First-principles data

1. LuCoIrGe₂ in I-4m2, in the unit cell of LaCoIrGe₂: GGA-PBEsol (remark: without LO-TO splitting) maximum zone-center phonon frequency (no LO-TO splitting) 250 cm⁻¹
2. GeSi₂ in Imma, pressure: 4 GPa: r²SCAN (remark: without LO-TO splitting) maximum zone-center phonon frequency (no LO-TO splitting) 528 cm⁻¹
3. alpha-titanium in P6₃/mmc, under uniaxial strain of +1% in the [11-20] direction: MACE-MPA-0 (machine-learned potential) (remark: without LO-TO splitting) maximum zone-center phonon frequency (no LO-TO splitting) 115 cm⁻¹
4. Ca₃BN₃ in P4/mmm: GGA-PBEsol (remark: without LO-TO splitting) maximum zone-center phonon frequency (no LO-TO splitting) 1695 cm⁻¹
5. LaPbSbO₆ in P312, pressure: 10 GPa: r²SCAN (remark: without LO-TO splitting) maximum zone-center phonon frequency (no LO-TO splitting) 706 cm⁻¹
6. barium disulfide in Immm, (010)-plane biaxial strain: +3.6%, cell clamped out of plane: MACE-MPA-0+D3(BJ) (machine-learned potential) (remark: without LO-TO splitting) maximum zone-center phonon frequency (no LO-TO splitting) 450 cm⁻¹; vs measured: BaS2 (C2/c): highest zone-centre phonon 474 cm⁻¹ (nanostructure, Raman)
7. arsenic trifluoride in Pna2₁, pressure: 3 GPa: PET-MAD-S 1.6+D3(BJ) (machine-learned potential) (remark: without LO-TO splitting) maximum zone-center phonon frequency (no LO-TO splitting) 683 cm⁻¹
8. PtZnIn in F-43m: r²SCAN (remark: without LO-TO splitting) maximum zone-center phonon frequency (no LO-TO splitting) 160 cm⁻¹
9. Cu₇Co in Fm-3m: HSE (remark: not the ground state; without LO-TO splitting) maximum zone-center phonon frequency (no LO-TO splitting) 247 cm⁻¹
10. TiPt6Pd in P4/mmm, -2% biaxial strain in the (001) plane: EAM (force field) (remark: without LO-TO splitting) maximum zone-center phonon frequency (no LO-TO splitting) 259 cm⁻¹
11. KAsF₄ in C2, under biaxial strain of -0.75% in the (001) plane: GGA-PBEsol (remark: without LO-TO splitting) maximum zone-center phonon frequency (no LO-TO splitting) 586 cm⁻¹
12. Cr3Si-type V₃As: GGA-PBEsol (remark: without LO-TO splitting) maximum zone-center phonon frequency (no LO-TO splitting) 302 cm⁻¹
13. C49 TiSi2 in Cmcm, +4.5% uniaxial strain along [001], other dimensions held: HSE (remark: without LO-TO splitting) maximum zone-center phonon frequency (no LO-TO splitting) 429 cm⁻¹
14. Al₅PBi₂Sb₂ in R3m, under biaxial strain of +0.8% in the (0001) plane: PET-OMat-S (machine-learned potential) (remark: without LO-TO splitting) maximum zone-center phonon frequency (no LO-TO splitting) 404 cm⁻¹
15. PtLiZn in I4mm: GGA-PBEsol (remark: without LO-TO splitting) maximum zone-center phonon frequency (no LO-TO splitting) 438 cm⁻¹
16. Mn₂Nb₅ in R-3m: SevenNet-l3i5 (machine-learned potential) (remark: without LO-TO splitting) maximum zone-center phonon frequency (no LO-TO splitting) 242 cm⁻¹
17. ordered Ta₁.₅Nb₀.₅W in P4/mmm: r²SCAN (remark: without LO-TO splitting) maximum zone-center phonon frequency (no LO-TO splitting) 209 cm⁻¹
18. In8As5Sb3 in R3m: GGA-PBEsol (remark: without LO-TO splitting) maximum zone-center phonon frequency (no LO-TO splitting) 211 cm⁻¹
19. SnZnSe2 in R3m: rev-vdW-DF2 (remark: without LO-TO splitting) maximum zone-center phonon frequency (no LO-TO splitting) 239 cm⁻¹
20. TaNb3C2P2 in P3m1: r²SCAN (remark: without LO-TO splitting) maximum zone-center phonon frequency (no LO-TO splitting) 611 cm⁻¹
21. Cu2In4SbPS4 in C222: r²SCAN (remark: without LO-TO splitting) maximum zone-center phonon frequency (no LO-TO splitting) 317 cm⁻¹
22. Mg₄LaY in F-43m, under biaxial strain of -3% in the (110) plane: r²SCAN (remark: without LO-TO splitting) maximum zone-center phonon frequency (no LO-TO splitting) 339 cm⁻¹
23. wurtzite beryllium selenide, [1-100]–[11-20] shear strain: +3%: r²SCAN (remark: without LO-TO splitting) maximum zone-center phonon frequency (no LO-TO splitting) 561 cm⁻¹; vs measured: BeSe (F-43m): highest zone-centre phonon 501 cm⁻¹ (film, Raman scattering)
24. MgPd₅ in Cmmm, pressure: 1.5 GPa: HSE (remark: without LO-TO splitting) maximum zone-center phonon frequency (no LO-TO splitting) 258 cm⁻¹